At the HSE06 level, SrPbTe2 in R-3m (on the lattice of SrCaTe2) shows a calculated direct gap Eg,dir of 2.121 eV.
According to r²SCAN, InLaSe2 in R3m, no. 160 has a calculated direct gap Eg,dir of 2.098 eV.
At the HSE06+D3(BJ) level, TiF2Cl2 in P2/c (at 4.5 GPa) shows a calculated direct gap Eg,dir of 4.005 eV.
At the HSE06 level, černýite (copper cadmium tin sulphide) (external pressure of 1.5 GPa) shows a calculated direct gap Eg,dir of 1.224 eV. In the lab, Cu2CdSnS4 (tetragonal, I-42m) at ambient pressure shows a band gap of 1.4 eV.
According to vdW-DF3-opt2, MgPbSe2 in P-3m1 has a calculated direct gap Eg,dir of 0.848 eV.
At the HSE06 level, ordered Sr0.5Ca0.5BiO3 in R3, no. 146 shows a calculated direct gap Eg,dir of 3.653 eV.
According to HSE06, AlBN2 in P3m1 (at 2.5 GPa) has a calculated direct gap Eg,dir of 6.676 eV.
At the LDA level, strontium dioxide in C2/c, no. 15 (external pressure of 2.5 GPa) shows a calculated direct gap Eg,dir of 3.360 eV.
At the HSE06 level, CsKLiTe4V in I-4, no. 82 shows a calculated direct gap Eg,dir of 1.574 eV.
At the HSE06 level, ordered Ga0.8Al0.2P in Imm2, no. 44 (cell parameters taken from Ga4AlAs5) shows a calculated direct gap Eg,dir of 2.005 eV.
At the GLLB-SC level, Mg2ZnO3 in P4/nmm (-1.5% uniaxial strain along [100]) shows a calculated direct gap Eg,dir of 4.971 eV.
According to PBEsol, MgZnO2 in P4/nmm (-2% biaxial strain in the (001) plane) has a calculated direct gap Eg,dir of 3.103 eV. Experimentally, MgZnO2 (alloy, P63mc) has a band gap of 4.5 eV (film).
According to r2SCANh, lithium metavanadate in Cm, no. 8 has a calculated direct gap Eg,dir of 4.181 eV. Measurements on LiVO3 (C2/c) find a band gap of 3.1 eV (powder, 295 K, diffuse reflectance).
According to HSE12, ordered In0.25Al0.75As0.25Sb0.75 in R3m, no. 160 has a calculated direct gap Eg,dir of 0.656 eV.
According to DD-r2SCANH, Sr2ZnCdO2S2 in Cm has a calculated direct gap Eg,dir of 4.133 eV.
According to RS-DDH, ThO2 in Fm-3m (-2.25% uniaxial strain along [111], other dimensions held) has a calculated direct gap Eg,dir of 6.689 eV. Measurements on unstrained ThO2 (Fm-3m) find a band gap of 5.75 eV.